First-principles data

TiAsCl in P3m1; TASK; hole mass (harmonic mean over directions) 2.780 m_e
PtNi3Ge2Si2 in Pm, monoclinic; PBE; density of states within about 0.2 eV of the Fermi level 0.334 states/eV per atom
ordered Ge0.5Si0.5O2 in F-43m, cubic; SevenNet-0 (machine-learned potential); formation energy -2.19 eV per atom
Ga6AlSb7 in Imm2, orthorhombic, +0.5% biaxial strain in the (001) plane; r2SCAN; energy relative to the unstrained cell 0.362 meV/atom; mean in-plane stress, positive in tension 0.449 GPa
KCu2NbSe4 in Ama2, orthorhombic; PET-OMat-S (machine-learned potential); volume 26.8 Å³ per atom [experiment: volume 25.42 Å³/atom (diffraction)]
SrHfO3 (strontium hafnate) in P4/mbm, tetragonal, -1.5% biaxial strain in the (110) plane; PBE; energy relative to the unstrained cell 7.452 meV/atom; mean in-plane stress, positive in tension -5.904 GPa
CrBr2 in P42/mnm; rev-vdW-DF2; net magnetic moment 1.33 μB per atom
ZnGeN2 (zinc germanium nitride) in P-6m2, hexagonal; PBE+D3; density of states within about 0.2 eV of the Fermi level 0.358 states/eV per atom; mean Fermi velocity 3.272 10⁵ m/s
MoTe2 (molybdenum ditelluride), 2D sheet, +6% uniaxial strain along a shortest lattice vector; LDA (VWN) (remark: doubtful); density of states within about 0.2 eV of the Fermi level 0.154 states/eV per atom
Pb4SnS4Te in R3m, +4.5% uniaxial strain along [010], other dimensions held; HSE03; calculated smallest direct gap 0.593 eV
VSnSe4, sheet, -1% uniaxial strain in its plane, at right angles to a shortest lattice vector; WC (remark: doubtful); spin polarisation near the Fermi level 57.64 %; largest spin moment on one atom 1.112 μB
MgHgCl2Br2 in Cm, monoclinic; PBE+D3(BJ); mean electron effective mass 0.42 electron masses